DFT results

Compound  Symmetry  Case  Method  Remark  Result  expt.
rhombohedral Zn2TiPbO6  R3  -  SevenNet-l3i5+D3(BJ) (machine-learned potential)  -  volume per atom 11.4 Å^3/atom  -
monoclinic Sn2Pt2S6TeSe  Cm  -  r²SCAN+D3(BJ)  -  formation energy -0.52 eV/atom  -
ZrRuNiMg  F-43m  -  HSE  -  DOS within ~0.2 eV of EF 0.205 states/eV per atom; mean Fermi speed 4.657 10⁵ m/s; arithmetic mean of the Voigt and Reuss shear moduli 73.25 GPa; Young's modulus E in the Hill approximation 189.0 GPa; second-order elastic constant C11 239.2 GPa; second-order elastic constant C12 105.4 GPa  -
tetragonal TiNiSb  P4/nmm  -  LAK  -  formation energy -0.34 eV/atom  -
CdTl4P4S  R3m  -  SevenNet-l3i5 (machine-learned potential)  -  lowest Γ-point phonon frequency excluding acoustic modes (imaginary reported as negative) 25.53 cm^-1  -
tetragonal AgCd2AlS4  I-42m  -  HSE  -  volume per atom 23.4 Å^3/atom  -
orthorhombic Pb3SiGe4  Amm2  -  HSE  -  formation energy 0.29 eV/atom  -
monoclinic Zr3WSSe7  Pm  -  GFN1-xTB (tight binding)  doubtful: it relaxed to a cell whose proportions differ from the given one's by over 8%  lowest Γ-point phonon frequency excluding acoustic modes (imaginary reported as negative) 10.36 cm^-1  -
BaAlInO4  P63  -  MACE-MPA-0 (machine-learned potential)  doubtful: the cell and its end members may not have kept one structure  enthalpy of mixing ΔH_mix from the P6322 end members BaAl2O4 and BaIn2O4 -1.742 meV/atom  -
RuIr5  Cmmm  +3% biaxial strain in the (001) plane, other dimensions held  GGA-PBEsol  -  lowest Γ-point phonon frequency excluding acoustic modes (imaginary reported as negative) 99.26 cm^-1  -
orthorhombic Al2SSe2  Imm2  -  PET-OMAD-S (machine-learned potential)  -  formation energy -0.87 eV/atom  -
monoclinic strontium titanium trioxide  P2_1/m  -3% uniaxial strain along [001]  r²SCAN  -  volume per atom 16.1 Å^3/atom  unstrained SrTiO3 (Pm-3m): volume = 11.85 Å³/atom (diffraction)
WNb2Al9  Fmmm  -  GGA-PBEsol  -  lowest Γ-point phonon frequency excluding acoustic modes (imaginary reported as negative) 76.55 cm^-1; λep 0.512; electronic mean free path ℓ at 300 K 4.384 nm  -
germanium  -  -  DFT-LDA  -  volume per atom 22.2 Å^3/atom  volume = 22.63 Å³/atom (298 K, diffraction)
rhombohedral KNaCa2Br6  R3  on the lattice of KNaSr2Br6  HSE  -  computed smallest valence-to-conduction band gap at the same k-point 5.495 eV  -
orthorhombic Ca4Ag3AuAs4  Imm2  -  HSE  -  volume per atom 22.6 Å^3/atom  -